Computed values

1. MgCdHgS3 (P-4m2): DD-r2SCANH computed direct band gap 2.424 eV
2. trigonal Cs6OTe2 (P-3m1, #164): PBEsol+D4 computed direct band gap 1.987 eV
3. SrMg2Bi2 (I4/mmm), +2% biaxial strain in the (001) plane: GW (G0W0@r2SCAN) (remark: doubtful: the step to a band edge, which was taken from another method's bands, may not hold here) computed direct band gap 0.524 eV
4. beta-cristobalite SiO2 (I-42d, #122), +2% [100] uniaxial strain: hybrid DFT (HSE06) computed direct band gap 7.475 eV [lab value: unstrained SiO2 (P42/mnm): optical gap = 8.75 eV (single crystal, 290 K, optical absorption threshold)]